Computed values

1. intermetallic V2AuCu (space group P4mm): DFT (PBEsol) lowest optical phonon frequency at Γ (imaginary shown as negative) 135.4 cm⁻¹, phonon-limited in-plane resistivity ρab at 300 K 58.62 μΩ-cm, c-axis ρe-ph at 300 K 96.39 μΩ-cm, λep 1.097, electronic mean free path at T = 300 K 1.528 nm
2. barium calcium gallium oxide Ba5CaGa2O2 (space group I4/mmm): HSE06 hybrid DFT bulk modulus B 35 GPa
3. intermetallic LiZrRuBi (space group F-43m): DFT-LDA atomic volume 16.7 Å^3/atom
4. Rb2PdF3Cl (space group Amm2), +2.25% shear strain between [001] and [010]: HSE06 hybrid DFT theoretical energy band gap 3.72 eV
5. InGeCrF6 (space group P3), +0.75% uniaxial strain along [11-20]: HSE06 hybrid DFT theoretical energy band gap 3.46 eV
6. potassium barium cadmium oxide K2BaCd2O4 (space group C2/m): HSE06 hybrid DFT mean distance d_avg of the 5 nearest atoms from the K site 2.832 angstrom
7. intermetallic SrNi2Cd (space group R-3m): TM (remark: doubtful) mean Fermi speed 4.674 10⁵ m/s
8. CdHgO2 (space group P63/mmc): r2SCANh theoretical energy band gap 1.74 eV
9. Al2PBi (space group I-42d), -1.5% uniaxial strain along [001]: r2SCAN meta-GGA energy relative to the unstrained structure 1.147 meV/atom, axial stress under uniaxial loading (tensile positive) -0.945 GPa
10. CrB-type YGe (space group Cmcm): r2SCAN meta-GGA atomic volume 22.7 Å^3/atom
11. intermetallic Ba4Zn (space group I4/m): r2SCAN meta-GGA a-axis length 11.00 angstrom, lattice parameter c 4.213 angstrom, calculated density 4.003 g/cm^3, average nearest-neighbour interatomic distance 3.504 angstrom
12. Rb2KPdCl4F2 (space group C2/m): r2SCAN meta-GGA D(E) averaged from about 0.4 eV below to about 0.4 eV above EF 0.284 states/eV per atom, frequency of the highest optical mode at Γ in the computed cell 503.9 cm⁻¹
13. magnesium zinc telluride MgZn5Te6 (space group P3m1), -1.6% biaxial strain in the (10-10) plane: HSE06 hybrid DFT theoretical Eg (direct) 2.285 eV
14. T′-La2CuO4, +2% biaxial strain in the (001) plane: vdW-DF3-opt1 atomic volume 14.5 Å^3/atom [observed: unstrained La2CuO4 (Cmce): volume 13.63 Å³/atom (diffraction)]
15. BGa2As2Sb (space group P3m1): DFT (PBEsol) effective mass of electrons 0.20 m₀
16. BaSb2O4 (space group R-3m): optB88-vdW theoretical energy band gap 2.05 eV
17. FrHO (space group Cmc21): PBEsol+SOC atomic volume 18.6 Å^3/atom
18. intermetallic MgTi2Pt3 (space group P4/mmm): EAM (force field) (remark: doubtful: it relaxed to a cell whose proportions differ from the given one's by over 8%) atomic volume 16.6 Å^3/atom
19. V3Al (space group P4/mmm), -0.8% biaxial strain in the (100) plane: DFT (PBEsol) (remark: without LO-TO splitting) highest phonon wavenumber at q = 0 (without LO–TO splitting) 337 cm⁻¹
20. intermetallic Rh3NiGa2 (space group P-3m1), +1.5% shear strain between [0001] and [11-20]: r2SCAN meta-GGA average nearest-neighbour interatomic distance 2.540 angstrom, shortest Ni–neighbor distance in the first coordination shell 2.569 angstrom, longest center-to-vertex distance in the Ni coordination polyhedron 2.953 angstrom
21. AlPSnS (space group P3m1): r2SCAN+D3(BJ) effective mass of electrons 0.50 m₀
22. A15 Nb3Ge, -0.75% uniaxial strain along [110]: r2SCAN meta-GGA calculated density 8.562 g/cm^3, average nearest-neighbour interatomic distance 2.618 angstrom, longest center-to-vertex distance in the Ge coordination polyhedron 2.882 angstrom, mean transverse normal strain 0.340 % [observed: unstrained Nb3Ge (β-W type, Pm-3n): density 8.47 g/cm³ (X-ray density)]
23. Cu3TaSe3Te (space group R3m): PET-OMAD-S+D3(BJ) (machine-learned potential) bulk modulus B 44 GPa
24. PbLaAgSeTe2 (space group Cmcm): r2SCAN+SOC theoretical energy band gap 0.97 eV
25. Cu2Ge3S2Se3 (space group R3m), at 0.5 GPa: PET-OMat-S (machine-learned potential) (remark: without LO-TO splitting) highest phonon wavenumber at q = 0 (without LO–TO splitting) 233 cm⁻¹
26. SnMo2CGe2 (space group I-4m2): r2SCAN meta-GGA elastic stiffness c33 198.9 GPa, elastic stiffness c44 39.55 GPa, Poisson's ratio (Voigt–Reuss–Hill average) 0.416
27. Ga2PAs (space group P3m1), +3.38% shear strain between [11-20] and [1-100]: GFN1-xTB (tight binding) (remark: without LO-TO splitting) highest phonon wavenumber at q = 0 (without LO–TO splitting) 333 cm⁻¹
28. Ti2Ge (space group I4/mcm), on the lattice of Hf2Ge: rev-vdW-DF2 (remark: without LO-TO splitting) highest phonon wavenumber at q = 0 (without LO–TO splitting) 247 cm⁻¹
29. indium aluminum selenide InAlSe3 (space group C2/m), at 3 GPa: rVV10 atomic volume 25.3 Å^3/atom
30. V2Al (space group Cmcm): r2SCAN meta-GGA longest center-to-vertex distance in the V coordination polyhedron 3.167 angstrom
31. zinc tin arsenide ZnSnAs2 (space group R3m): HSE06 hybrid DFT D(E) averaged from about 0.2 eV below to about 0.2 eV above EF 0.015 states/eV per atom
32. NaZnTeH (space group R-3m): r2SCAN+D4 formation energy from the elements -0.55 eV atom⁻¹